DFT results

formula & symmetry & system & lab value & theory & remark & result \\
\hline
ZrSi2O6 & C222, orthorhombic & biaxially strained by +3% in the (010) plane & - & PBE & - & lattice constant a 5.369 Å; lattice constant b 9.605 Å; lattice constant c 6.222 Å; density 2.519 g/cm³; mean distance to the nearest neighbour 1.677 Å; shortest distance from O to its first shell of neighbours 1.639 Å \\
YPtIn & P-62m & - & - & WC & - & density of states within about 0.2 eV of the Fermi level 0.666 states/eV per atom \\
TaNbAsP & Imm2, orthorhombic & - & - & r2SCAN & doubtful: the average over energy may be far from the value at the Fermi level itself, and can even change the other way & density of states within about 0.2 eV of the Fermi level 0.147 states/eV per atom \\
KFeTe2O6 & P63mc & - & - & r2SCAN & - & largest spin moment on one atom 4.160 μB \\
HfNbZr2O8 & I-42m, tetragonal & - & - & PBEsol & - & density 7.398 g/cm³; mean distance to the nearest neighbour 2.033 Å; lattice constant a 5.045 Å; lattice constant c 10.26 Å; mean distance from the Nb site to its 4 nearest neighbours 1.972 Å \\
murdochite-type Ni6MnO8 & - & - & - & LDA & not the ground state & density of states within about 0.4 eV of the Fermi level 1.211 states/eV per atom; largest spin moment on one atom 0.010 μB \\
Mg3Zn5S8 & Pm, monoclinic & biaxially strained by -2% in the (100) plane & - & LDA & - & hole mass (harmonic mean over directions) 0.477 m_e; energy relative to the unstrained cell 6.232 meV/atom; mean in-plane stress, positive in tension -2.401 GPa \\
Lu3NiGa5 & P-62m, hexagonal & -0.5% uniaxial strain parallel to [0001] & - & PBE & - & mean transverse strain 0.120 % \\
RuVO4 & Cmmm, orthorhombic & - & - & PBE & - & density of states within about 0.2 eV of the Fermi level 0.630 states/eV per atom \\
Mo2SSe2Te & P3m1, trigonal & +6.75% [11-20]/[0001] shear strain & - & PBE+D3(BJ) & - & mean distance to the nearest neighbour 2.517 Å; shortest distance from Te to its first shell of neighbours 2.691 Å; longest distance from Te to its first shell of neighbours 2.701 Å \\
Al4PAs3 & Pmm2, orthorhombic & biaxially strained by +2% in the (001) plane & - & GFN1-xTB (tight binding) & - & volume 22 Å³/atom \\
rock-salt lanthanum arsenide & Fm-3m, cubic & - & - & MACE-MPA-0 (machine-learned potential) & - & longitudinal speed of sound in a polycrystal 4.474 km/s; transverse speed of sound in a polycrystal 2.682 km/s; elastic Debye temperature 284.8 K \\
cubic strontium titanate & Pm-3m, cubic & biaxially strained by -1% in the (110) plane & unstrained SrTiO3 (Pm-3m): band gap 3.2 eV (powder, photoelectrochemical photocurrent spectrum) & PBE0 & - & theoretical band gap 4.0 eV \\
SiGe & Pmma, orthorhombic & - & - & PW91 & - & lowest optical phonon at the zone centre (negative if imaginary) 99.17 cm⁻¹ \\
HfMoN2 & P-3m1 & +0.8% biaxial strain in the (11-20) plane & - & r2SCAN & - & volume 11 Å³/atom \\
NaCu3O2 & R-3m, rhombohedral & under 2.5 GPa & - & PBE+D3(BJ) & doubtful & hole mass (harmonic mean over directions) 0.828 m_e \\